DFT results

Q: What does r2SCAN give for SiTe2 (I-42d, no. 122)?
A: The highest zone-centre vibration of the computed cell is 377.5 cm⁻¹.

Q: What does r2SCAN give for Cs2Rb2I3Br (Cm, no. 8)?
A: The density is 3.575 g/cm³, the mean distance to the nearest neighbour is 3.662 Å, the lattice constant a is 20.41 Å, the lattice constant b is 5.108 Å, the lattice constant c is 8.870 Å and the β of the conventional cell is 115.7 °.

Q: What does rMS-RPBEl give for Al2CO (I-42d, no. 122)?
A: The hole mass (harmonic mean over directions) is 1.289 m_e.

Task: estimate the r2SCAN result for delafossite LaCuO2 (R-3m) (+1% uniaxial strain along [11-20]).
Answer: volume 18.2 Å³ per atom
In the lab, unstrained LaCuO2 (R-3m) shows a volume of 18.10 Å³/atom (diffraction).

Q: What does r2SCAN+rVV10 give for MnMoS4 (P2/m) (remark: doubtful: the cell and its end members may not have kept one structure)?
A: The energy of mixing from MnS2 and MoS2 in the R-3m structure is 66.67 meV/atom.

Q: What does PET-OMat-S (machine-learned potential) give for Mg2EuAs2 (P-3m1, no. 164)?
A: The lowest optical phonon at the zone centre (negative if imaginary) is 92.49 cm⁻¹.

Task: estimate the PBEsol result for CoNi3 (I4/mmm, no. 139).
Answer: net moment 0.89 μB per atom
In the lab, Co0.25Ni0.75 (alloy, fcc, Fm-3m) shows a saturation moment per atom of 0.876 μB (298 K).

Q: What does r2SCAN give for rhombohedral Al4C3 (R-3m) (-1.5% uniaxial strain along [1-100])?
A: The energy relative to the unstrained cell is 2.490 meV/atom and the uniaxial stress, positive in tension is -4.701 GPa.

Task: estimate the PBEsol result for V2Al (Cmcm, no. 63) ((010) plane strained biaxially by +1%).
Answer: density of states within about 0.2 eV of the Fermi level 0.921 states/eV per atom, energy relative to the unstrained cell 1.509 meV/atom and mean in-plane stress, positive in tension 1.686 GPa

Q: What does HSE06 give for ordered GaAs0.5P0.5 (P-4m2, no. 115) (m/n superlattice, m = 2, n = 2)?
A: The calculated band gap is 2.04 eV.
Measurements on GaAs0.5P0.5 (alloy, F-43m) find a band gap of 2.0 eV (300 K).

Q: What does r2SCAN give for PbAl2ZrO6 (P-3m1, no. 164)?
A: The mean electron mass is 1.55 electron masses.

Q: What does LDA (VWN) give for Co2VSi2 (I4/mmm, no. 139)?
A: The density of states within about 0.2 eV of the Fermi level is 0.728 states/eV per atom.